Experiment gives unstrained Se2W (P63/mmc) a smallest direct gap of 1.62 eV (300 K, piezoreflectance). We ran r2SCAN+D3(BJ) on 2H-Se2W (-0.5% uniaxial strain along [11-20]) and found that its computed Eg^dir is 1.633 eV.

We ran MACE-MPA-0 (machine-learned potential) on trigonal CNbRuV in P-3m1, No. 164 and found that its bulk modulus is 223 GPa.

When orthorhombic CuTa in Pnma, No. 62 (on the lattice of TaIr) is calculated with DFT (r2SCAN), the mean nearest-neighbor separation is 2.685 Å and the average distance from the Cu site to its 12 nearest neighbors is 2.840 Å.

When tetragonal MgTe2Zn in P-4m2, No. 115 (+2.4% uniaxial strain along [001]) is calculated with PET-MAD-S 1.6 (machine-learned potential), the V/N is 31.2 Å³ per atom.